DFT results

MACE-MPA-0+D3(BJ) (machine-learned potential) predicts that tetragonal zirconium dioxide has a compression modulus of 190 GPa. As measured, ZrO2 (ZrO2 type, 7-coordinated, P21/c) has a bulk modulus of 210 GPa.
AM05 predicts that Pb2ZrHfO6 (P4/mmm) (remark: doubtful) has an average electron effective mass of 0.27 m_e.
PBEsol predicts that LiMg2Pt (Fm-3m) has a lowest q = 0 optical phonon frequency ν_opt (minus sign if imaginary) of 162.4 cm⁻¹.
PBEsol gives Ba2ZrSnO6 (P4/mmm) (-1.5% uniaxial strain along [001]) (remark: without LO-TO splitting) a highest-frequency Γ mode without LO–TO splitting of 763 cm⁻¹.
rev-vdW-DF2 predicts that manganese bromide (C2/m) (pressurized to 0.5 GPa) has a magnetic moment per atom of 0.00 Bohr magnetons per atom.
optB88-vdW predicts that ordered In0.2Ga0.8N (R3m) has a hole conductivity effective mass (directional harmonic mean) of 0.385 m_e.
PBEsol predicts that SrPbHf2O6 (Amm2) (-1.6% uniaxial strain along [010]) has a maximum distance from O to its first-shell neighbors of 2.148 Å and an avg. transverse strain ε_T of 0.332 %.
PBEsol gives Ta2HfSnS4 (P-6m2) a density of electronic states g(E) within roughly 0.4 eV on either side of the Fermi level of 0.485 states/eV per atom.
MACE-MPA-0 (machine-learned potential) gives PbZn4Se5 (Imm2) (remark: without LO-TO splitting) a highest-frequency Γ mode without LO–TO splitting of 206 cm⁻¹.
LDA predicts that TaMoO4 (P21/c) has a density of electronic states g(E) within roughly 0.4 eV on either side of the Fermi level of 0.492 states/eV per atom, a spin polarization near E_F of 10.08 % and a largest local magnetic moment (spin contribution) of 1.767 μ_B.
PBEsol gives Au3Cu (Pm-3m) a cell volume per atom of 15.7 A^3/atom. Experiment gives it a volume of 15.76 Å³/atom (diffraction).
optB88-vdW predicts that Ga2Al2SnO8 (C2/m) has a computed band gap of 3.06 eV.